| Crystal | Symmetry | System | Theory | Remark | Result | measured |
|---|---|---|---|---|---|---|
| (100)-oriented tetragonal ordered YSc0.5In0.5N2 surface | #119 | 7.2 Å thick | PBE0+D3(BJ) | - | electron affinity 1.86 eV | - |
| Mo3CrN4 | P-3m1 | neutral O interstitial, 32-atom cell, from the pure elements | r²SCAN+rVV10 | doubtful: it includes the strain energy of another functional's geometry | defect formation energy 1.42 eV | - |
| low cristobalite (silica) | - | (100) surface, 12.7 Å thick | Tersoff (force field) | - | surface energy 1.98 J/m² | SiO2 (phase not stated): mean surface energy 0.287 J/m² |
| ScAlBr4Cl2 | P-1 | - | DFT (PBE) | - | density 3.602 g/cm³; mean distance to the nearest neighbour 2.469 Å; lattice constant a 6.455 Å; lattice constant b 6.462 Å; lattice constant c 6.856 Å; mean distance from Cl to its 2 nearest neighbours 2.452 Å | - |
| (001)-oriented orthorhombic cesium triiodide surface | #62 | 15.7 Å thick | HSE06@PBE | - | computed smallest direct gap 2.798 eV | bulk CsI3 (Pnma): band gap 1.79 eV (single crystal) |
| trigonal Cd6S5Se | #156 | neutral Li interstitial, 36-atom supercell, referenced to the pure elements | DFT (PBEsol) | - | defect formation energy -0.11 eV | - |
| (100)-oriented tetragonal Ca2Au2Pb surface | #127 | 11.9 Å thick | DFT (PBEsol) | doubtful | density of states within about 0.2 eV of the Fermi level 0.495 states/eV per atom | - |
| rhombohedral CoPtSi4 | #166 | Ni substitutional on Co, substituted fraction x = 1/4 | r2SCAN meta-GGA | - | density of states within about 0.4 eV of the Fermi level 0.161 states/eV per atom | - |
| (111)-oriented vacancy-ordered double perovskite cesium platinum iodide surface | - | 19.5 Å thick | r2SCAN meta-GGA | - | computed smallest direct gap 0.915 eV | bulk Cs2PtI6 (Fm-3m): optical gap 1.3 eV (powder, UV-vis-NIR with integrating sphere) |
| orthorhombic ordered Ga0.5Al0.5P0.5As0.5 | #25 | neutral P vacancy (site 3 of 3), 24-atom supercell, referenced to the pure elements | vdW-DF-cx | doubtful: it includes the strain energy of another functional's geometry | defect formation energy 3.28 eV | - |
| orthorhombic ordered WGe0.5Si1.5 | #38 | - | DFT (PBE) | - | lattice constant a 4.610 Å; lattice constant b 4.612 Å; lattice constant c 7.976 Å; density 10.27 g/cm³; mean distance to the nearest neighbour 2.629 Å; shortest distance between two atoms 2.607 Å | - |
| WC-type tantalum carbide | - | - | PET-MAD-S 1.6 (machine-learned potential) | - | volume 11.6 Å³ per atom | TaC (Fm-3m): volume 11.04 Å³/atom (diffraction) |
| hexagonal CsTaTe3 | #194 | - | DFT (PBEsol) | - | density of states within about 0.4 eV of the Fermi level 0.438 states/eV per atom | - |
| LuVS4 | I41/amd | - | DFT (PBE) | - | computed band gap 0.59 eV | - |
| ScInN2 | C2/m | - | PET-OMat-S (machine-learned potential) | without LO-TO splitting | top optical phonon 565 cm⁻¹ | - |
| hexagonal Ti4CdAlC2 | #187 | - | PET-OMat-S (machine-learned potential) | - | lowest optical phonon at the zone centre (negative if imaginary) 67.24 cm⁻¹ | - |
| eta-Hf3N2 | #166 | - | SevenNet-l3i5 (machine-learned potential) | - | volume 14.0 Å³ per atom | - |
| ordered Hf0.25Zr0.5Ti0.25S2 | - | sheet | SCAN | - | electron affinity 5.50 eV | - |
| trigonal Ga2AlPSb2 | #156 | neutral Al vacancy, 24-atom supercell, referenced to the pure elements | DFT (PBEsol) | doubtful: it includes the strain energy of another functional's geometry | defect formation energy 2.55 eV | - |
| Ga3TeS2 | - | sheet | DFT (PBE) | - | lattice constant a 3.821 Å; lattice constant b 10.01 Å; mean distance to the nearest neighbour 2.426 Å; height between the outermost atoms 5.369 Å; mean distance from S to its 3 nearest neighbours 2.396 Å | - |
| rhombohedral MoAsBr | #160 | - | DFT-LDA | - | volume 19.2 Å³ per atom | - |
| Pb3HgSeTe3 | Amm2 | (010) surface, 6.1 Å film | DFT (PBE) | - | electron affinity 3.79 eV | - |
| Al2In3GaTe2Se4 | - | sheet | DFT (PBEsol) | - | mean distance to the nearest neighbour 2.560 Å; height between the outermost atoms 5.319 Å; lattice constant a 3.957 Å; lattice constant b 20.55 Å; mean distance from In to its 4 nearest neighbours 2.696 Å; mean distance from Al to its 4 nearest neighbours 2.574 Å | - |
| rhombohedral NiFeSb | #160 | Au substitutional on Ni, substituted fraction x = 1/8 | DFT (PBEsol) | doubtful | net spin moment of the cell 0.088 μB; largest spin moment on one atom 2.967 μB | - |
| ZrNi5 | F-43m | Co substituting for Ni (16-fold site), 1 in 20 | DFT (PBE) | - | largest spin moment on one atom 1.592 μB | - |
| orthorhombic ordered Si0.125Ge0.875 | #35 | neutral Si self-interstitial, -1% biaxial (110) strain, 32-atom supercell, Si-rich conditions | PET-MAD-S 1.6+D3(BJ) (machine-learned potential) | - | defect formation energy 4.19 eV | - |
| InGaAsSb | P3m1 | - | PET-OMat-S (machine-learned potential) | - | volume 30.2 Å³ per atom | - |
| ilmenite cadmium metastannate | - | - | PET-OMAD-S (machine-learned potential) | - | volume 13.0 Å³ per atom | - |
| orthorhombic lithium chloride | #71 | S substitutional on Cl, (110)-oriented, in-plane biaxial strain of +1.5%, 1 of 27 sites doped | DFT (PBE) | - | net spin moment of the cell 1 μB; largest spin moment on one atom 0.850 μB | - |
| (110)-oriented rock-salt sodium chloride surface | #225 | 15.8 Å thick | revPBE | doubtful: it includes the strain energy of another functional's geometry | surface energy 0.24 J/m² | NaCl (Fm-3m): surface energy 0.3 J/m² (in air, splitting) |
| H2CdO2 | - | P substitutional on O in a sheet, dopant: P, 25% | DFT-LDA | doubtful | net spin moment of the cell 0.143 μB; largest spin moment on one atom 0.049 μB | - |
| monoclinic MoSSe | #8 | I substitutional on S (site 4 of 4), substituted fraction x = 1/8 | PBE+D3(BJ) | - | substitution energy 1.83 eV | - |